Calculated properties

PBEsol run on VWB4 [Immm, orthorhombic] (remark: without LO-TO splitting) finished: ω_max(Γ) = 890 cm⁻¹
PET-OMat-S (machine-learned potential) run on CoPdCu2N [P4/mmm, tetragonal], -4.5% equibiaxial strain in (001), other strain components zero (remark: without LO-TO splitting) finished: ω_max(Γ) = 678 cm⁻¹
PBEsol run on LaNiP [I41md, tetragonal] (remark: without LO-TO splitting) finished: ω_max(Γ) = 325 cm⁻¹
PBEsol run on BaPtSi3 [I4mm] (remark: without LO-TO splitting) finished: ω_max(Γ) = 341 cm⁻¹
r²SCAN run on Ca4YScTe6 [C2/m, monoclinic] (remark: without LO-TO splitting) finished: ω_max(Γ) = 200 cm⁻¹
r²SCAN run on Pd2Mg3 [P-3m1, trigonal] (remark: without LO-TO splitting) finished: ω_max(Γ) = 284 cm⁻¹
PBEsol run on TlPbTeCl [R3m] (remark: without LO-TO splitting) finished: ω_max(Γ) = 128 cm⁻¹
MACE-MPA-0 (machine-learned potential) run on cubic perovskite SrFeO3 [Pm-3m] (remark: without LO-TO splitting) finished: ω_max(Γ) = 410 cm⁻¹; vs lab value: highest zone-centre phonon = 559 cm⁻¹ (cubic perovskite, 300 K, far-infrared ellipsometry)
r²SCAN run on ZrMoN [P4/nmm, tetragonal] (remark: without LO-TO splitting) finished: ω_max(Γ) = 554 cm⁻¹
PBEsol run on 4H-zinc sulphide, +2.4% isotropic strain within the (0001) plane (remark: without LO-TO splitting) finished: ω_max(Γ) = 329 cm⁻¹; vs lab value: unstrained ZnS (F-43m): highest zone-centre phonon = 276.9 cm⁻¹ (inelastic neutron scattering at room temperature)
MACE-MPA-0 (machine-learned potential) run on RbK2LaBr6 [R3] (remark: without LO-TO splitting) finished: ω_max(Γ) = 148 cm⁻¹
PBEsol+D3 run on CsRbLi4BiSb [Pmm2, orthorhombic] (remark: without LO-TO splitting) finished: ω_max(Γ) = 409 cm⁻¹
PBEsol run on CdP2 [I4122] (remark: without LO-TO splitting) finished: ω_max(Γ) = 446 cm⁻¹; vs lab value: CdP2 (P43212): highest zone-centre phonon = 465.7 cm⁻¹ (single crystal, infrared reflectance)
r²SCAN run on SnO2 [Ima2] (remark: without LO-TO splitting) finished: ω_max(Γ) = 879 cm⁻¹; vs lab value: SnO2 (rutile, P42/mnm): highest zone-centre phonon = 782 cm⁻¹ (single crystal, B2g)
PET-OMAD-S+D3(BJ) (machine-learned potential) run on Au3VTe4 [P-43m, cubic] (remark: without LO-TO splitting) finished: ω_max(Γ) = 223 cm⁻¹
BEEF-vdW run on Al2In2PAsSb2 [Cm, monoclinic], -1.5% strain applied along the [100] axis (remark: without LO-TO splitting) finished: ω_max(Γ) = 342 cm⁻¹
PET-OMAD-S (machine-learned potential) run on Pb3Sn2S3Se2 [R3m, rhombohedral], at 2 GPa (remark: without LO-TO splitting) finished: ω_max(Γ) = 229 cm⁻¹
PBEsol run on nickel monoaluminide (NiAl) [Pmmn, orthorhombic] (remark: without LO-TO splitting) finished: ω_max(Γ) = 390 cm⁻¹
PBEsol run on Ir4NiSi2 [R-3m, rhombohedral], +3% isotropic strain within the (0001) plane (remark: without LO-TO splitting) finished: ω_max(Γ) = 390 cm⁻¹
PBEsol run on Pb2CdSn3S6 [C2/m, monoclinic] (remark: without LO-TO splitting) finished: ω_max(Γ) = 245 cm⁻¹
GAM run on ZrCuIn [F-43m] (remark: without LO-TO splitting) finished: ω_max(Γ) = 212 cm⁻¹
PBEsol run on TaNb2CN2 [Amm2, orthorhombic] (remark: without LO-TO splitting) finished: ω_max(Γ) = 638 cm⁻¹
PBEsol run on IrAlO4 [I41md, tetragonal] (remark: without LO-TO splitting) finished: ω_max(Γ) = 776 cm⁻¹
MACE-MPA-0 (machine-learned potential) run on TiRuRhGe [F-43m, cubic], in the MnRuRhGe lattice (remark: without LO-TO splitting) finished: ω_max(Γ) = 228 cm⁻¹